Al8C2S5O3 (P1); GGA-PBEsol; electron effective mass m*: 0.30 m_0
Na2PdCl6 (disodium hexachloropalladate) (R-3), sheet, layer count 3; HSE06+D3; mean nearest-neighbour distance: 2.419 Å; vertical height h between the lowest and highest atoms: 13.67 Å; average spacing between neighboring layers: 5.487 Å
In2Zn4Zr3 (C2/m); PET-OMat-S (machine-learned potential); Voigt–Reuss–Hill shear modulus: 61.82 GPa; Young's modulus (Voigt–Reuss–Hill average): 152.4 GPa; Poisson's ratio (Hill): 0.233; aggregate compressional wave velocity V_P: 4.895 km/s; transverse sound velocity v_t of the polycrystalline aggregate: 2.889 km/s; Debye characteristic temperature from elastic data: 356.8 K
Sb3AsTe3 (C2/m), neutral Te vacancy (site 2 of 3), 42-atom cell, from the pure elements; PET-OMAD-S (machine-learned potential) (remark: doubtful: it includes the strain energy of another functional's geometry); energy of formation: 1.51 eV
Hf2TaNbGe2 (Immm), (100) surface, 5.7 Å film; HSE03 (remark: doubtful: it includes the strain energy of another functional's geometry); surface energy σ: 2.50 J/m²
Co4RhTi (F-43m), point defect Zr_Ti, substitution level 1/4; BLYP (remark: doubtful: it includes the strain energy of another functional's geometry); ΔE_sub: -0.29 eV
BSe (boron monoselenide), point defect Si_B in a sheet, substitution level 1/32; r2SCAN+D3(BJ)-ATM (remark: doubtful); work function Φ: 3.17 eV
thortveitite (scandium pyrosilicate) (C2/m), point defect Cr_Sc, substitution level 1/8; r²SCAN (remark: doubtful: the cell isn't fully relaxed); net magnetic moment of the simulation cell (spin only): 3 Bohr magnetons; largest atomic spin magnetic moment: 2.604 Bohr magnetons
Ba2IrO4 (I4/mmm), (100) surface, 10.0 Å film; HSE06; calculated bandgap: 0.00 eV [observed: Ba2IrO4 (I4/mmm): band gap 0.11 eV (film, 295 K, optical absorption edge)]
V2Ti4C3N3 (P3m1), neutral point defect C_i, 48 atoms per supercell; r²SCAN; density of states N(E) averaged over approximately E_F ± 0.4 eV: 0.404 states/eV per atom
Cd6STe5 (C222), neutral point defect V_Cd (next to 4 Te), 24-atom host supercell, chemical potentials taken from the elemental phases; r²SCAN; energy of formation: 2.96 eV
Au4Pd3 (010) (Immm), thickness t = 9.8 Å; GGA-PBEsol; density of states N(E) averaged over approximately E_F ± 0.2 eV: 0.713 states/eV per atom
Al8Cu2IrRu (P422); AM05; density of states N(E) averaged over approximately E_F ± 0.4 eV: 0.434 states/eV per atom
NiSrSi3 (I4mm); r²SCAN; length of lattice vector a: 4.173 Å; c: 9.776 Å; volumetric mass density: 4.499 g/cm3; mean nearest-neighbour distance: 2.488 Å; minimum interatomic distance: 2.326 Å [observed: a = 4.193 Å (X-ray powder diffraction)]
Ge3BiGaTe6 (Cm), neutral Ge vacancy (site 1 of 3), 33-atom cell; LDA; density of states N(E) averaged over approximately E_F ± 0.4 eV: 0.445 states/eV per atom
chalcopyrite cadmium germanium diarsenide; HLE17; calculated E_LUMO − E_HOMO: 0.000 eV
ZrNbN (P4/nmm); r²SCAN; density of states N(E) averaged over approximately E_F ± 0.2 eV: 0.465 states/eV per atom
CsMnBr3 (caesium manganese bromide) (P63/mmc); GGA-PBEsol (remark: not the ground state); largest atomic spin magnetic moment: 4.369 Bohr magnetons; MCA energy (positive for easy-axis anisotropy): -0.027 meV atom⁻¹; uniaxial magnetocrystalline anisotropy constant K_u (positive for easy axis): -0.139 MJ/m³; atomic orbital magnetic moment (most magnetic element): 0.012 Bohr magnetons [observed: ordered moment 3.5 μB (CsNiCl3 type, for Mn, 4.5 K)]
In2Mg6N (Fm-3m), neutral point defect V_In, 72-atom host supercell, chemical potentials taken from the elemental phases; r2SCAN+D3(BJ)-ATM; energy of formation: 1.01 eV
Zn4YSr3 (P4/mmm); HSE06; calculated bandgap: 0.00 eV
Pd4Hf3Mg (P4/mmm), neutral point defect V_Hf (site 3 of 3), 32-atom host supercell, chemical potentials taken from the elemental phases; optB86b-vdW (remark: doubtful: it includes the strain energy of another functional's geometry); energy of formation: 1.59 eV
NbFeF6 (Fm-3m), neutral point defect Fe_Nb, 32-atom host supercell, chemical potentials taken from the elemental phases; GGA-PBEsol; energy of formation: 2.96 eV
Hg3ZnTe4 (I-42m), (100) surface, 12.8 Å film; GGA-PBEsol; surface energy σ: 0.43 J/m²
SnIn2Mg9 (P4/mmm); TPSS; density of states N(E) averaged over approximately E_F ± 0.4 eV: 0.388 states/eV per atom
1T-stannic selenide (P-3m1); rev-vdW-DF2; calculated widest band gap in the vicinity of the Fermi level: 0.300 eV; calculated E_LUMO − E_HOMO: 0.300 eV [observed: band gap 1.0 eV]
InNb (I4/mmm), point defect Tl_In, substitution level 1/12; HSE06 (remark: doubtful: the cells may differ in a second way, such as a distortion that only some of them made, so their differences needn't come from the stated change); density of states N(E) averaged over approximately E_F ± 0.4 eV: 0.443 states/eV per atom
VZr6Sb2 (P-62m); GGA-PBEsol; atomic volume: 21.1 Å3/atom
Cu5Pt7 (P4mm); WC; density of states N(E) averaged over approximately E_F ± 0.4 eV: 1.002 states/eV per atom
LiRbBr2 (100) (Immm), thickness t = 8.5 Å; r²SCAN; calculated E_g (direct): 4.728 eV
AgPt2B (100) (P21/m), thickness t = 11.2 Å; r²SCAN; work function Φ: 5.07 eV
LaO2 (P-1); SevenNet-l3i5 (machine-learned potential); formation enthalpy: -2.86 eV per atom
Ga2Ta4N (010) (Pbam), thickness t = 14.7 Å; rev-vdW-DF2; work function Φ: 4.59 eV